Computed values

Task: estimate the DFT-PBEsol result for Pd4Sn2BiSb (I-4m2) (on the lattice of Au4Sn2BiSb).
Answer: calculated band gap 0.0 eV

Task: estimate the HSE06+D3(BJ) result for NbWMoS₆ (P3m1, no. 156) (-3% uniaxial strain parallel to [112̄0]).
Answer: calculated band gap 0.0 eV

Task: estimate the rVV10 result for ScRhSi (Pnma, no. 62).
Answer: calculated band gap 0.0 eV

Q: What does PBEsol+DMFT give for Ta₂Co (I4/mcm, no. 140) (ε_biax = +1% in the (110) plane)?
A: The calculated band gap is 0.0 eV.
When unstrained Ta2Co (C16, I4/mcm) is measured, the band gap is 0 eV (a metal, no gap).

Task: estimate the r2SCAN+rVV10 result for Ag₂CuAu₂ (I4mm, no. 107) (in the Ag₂CuIn₂ lattice).
Answer: calculated band gap 0.0 eV

Q: What does evGW@r2SCAN give for InYAl₂N₄ (P3m1, no. 156) (ε_biax = +1.5% in the (0001) plane)?
A: The calculated band gap is 2.6 eV.

Q: What does DFT-HSE06 give for Ca2H3Br (P-3m1) (+1.6% uniaxial strain along [0001], other dimensions held)?
A: The calculated band gap is 2.5 eV.

Q: What does DFT-PBEsol give for ZrAu₃ (Pmmn, no. 59) (under biaxial strain of +3% in the (010) plane, other dimensions fixed)?
A: The calculated band gap is 0.0 eV.

Task: estimate the HSE06+D3 result for C₁₈H₄F₄N₄S₄ (P1̄, no. 2) (pressurized to 2 GPa).
Answer: calculated band gap 1.8 eV

Q: What does DFT-HSE06 give for Hf3Zr3PtSb2 (P-62m) (-1% biaxial strain in the (0001) plane)?
A: The calculated band gap is 0.0 eV.

Q: What does r2SCANh give for Mg3Zn3Se4Te2 (P3m1) (on the lattice of Mg3Cd3Se4Te2)?
A: The calculated band gap is 1.6 eV.

Q: What does SOGGA give for delta-K₃AlF₆ (starting from the Immm structure)?
A: The calculated band gap is 6.4 eV.

Q: What does DFT-HSE06 give for Ta2Ge (I4/mmm)?
A: The calculated band gap is 0.0 eV.
Experimentally, Ta2Ge (phase not stated) has a band gap of 0 eV (a metal, no gap).

Task: estimate the HSE06+D3(BJ) result for SbSe (Imm2, no. 44) (under biaxial strain of -4.5% in the (010) plane, other dimensions fixed).
Answer: calculated band gap 0.0 eV

Q: What does DFT-HSE06 give for CuC₂N₃ (Pnma, no. 62) (pressurized to 12 GPa)?
A: The calculated band gap is 3.1 eV.

Q: What does SOGGA give for RePt3O6 (Cmmm)?
A: The calculated band gap is 0.0 eV.

Task: estimate the DFT-HSE06 result for BaZrN₂ (P4/nmm, no. 129) ([001] axis strained by +3%, remaining dimensions unchanged).
Answer: calculated band gap 2.2 eV
In the lab, unstrained BaZrN2 (P4/nmm) shows a band gap of 1.97 eV (polycrystal, optical absorption edge).

Task: estimate the DFT-HSE06 result for In₄AgAl₃ (P4/mmm, no. 123).
Answer: calculated band gap 0.0 eV

Task: estimate the DFT (LDA) result for Mg₃Hg₂ZnTe₆ (Cm, no. 8).
Answer: calculated band gap 0.9 eV

Task: estimate the HSE06+D3 result for 4H-GaSe (sheared by +3.6% between the [112̄0] and [0001] axes).
Answer: calculated band gap 1.9 eV
Measurements on GaSe (P63mc) find a band gap of 3.0 eV (film, 2 layers, 77 K, scanning tunnelling spectroscopy).

Q: What does DFT-HSE06 give for Cs₂PbTe₂ (Ibam, no. 72)?
A: The calculated band gap is 2.1 eV.

Task: estimate the PBEsol+DMFT result for VCrPt6 (P4/mmm) (-0.75% biaxial strain in the (001) plane).
Answer: calculated band gap 0.0 eV

Task: estimate the revM11 result for CaRhO₆Br (P312, no. 149) (in the SrRhO₆Br lattice).
Answer: calculated band gap 7.2 eV

Task: estimate the rVV10 result for CH₇N₇O₄ (Pc, no. 7) (ε_biax = +2.4% in the (001) plane).
Answer: calculated band gap 2.2 eV

Q: What does DFT-r2SCAN give for Ca₂Pt₂Pd₂P₃ (I4̄m2, no. 119)?
A: The calculated band gap is 0.0 eV.

Q: What does DFT (LDA) give for C₄Cl₆ (C2/m, no. 12)?
A: The calculated band gap is 3.9 eV.

Task: estimate the mTASK result for BaLa₂PdO₅ (P4/mbm, no. 127).
Answer: calculated band gap 3.2 eV

Task: estimate the DFT-PBEsol result for ScAlN₂ (R3̄m, no. 166).
Answer: calculated band gap 0.6 eV

Q: What does HSE06+D3(BJ) give for NbRe₃Se₆Te₂ (P3m1, no. 156)?
A: The calculated band gap is 0.0 eV.

Q: What does DFT (LDA) give for Ta₄AlGe (I422, no. 97)?
A: The calculated band gap is 0.0 eV.

Q: What does DFT-HSE06 give for IrSbSe (P21/c) (on the lattice of IrSbTe)?
A: The calculated band gap is 0.7 eV.

Q: What does DFT (LDA) give for Ag₄Mg₅Tl (P4/mmm, no. 123) (ε_biax = +3% in the (001) plane)?
A: The calculated band gap is 0.0 eV.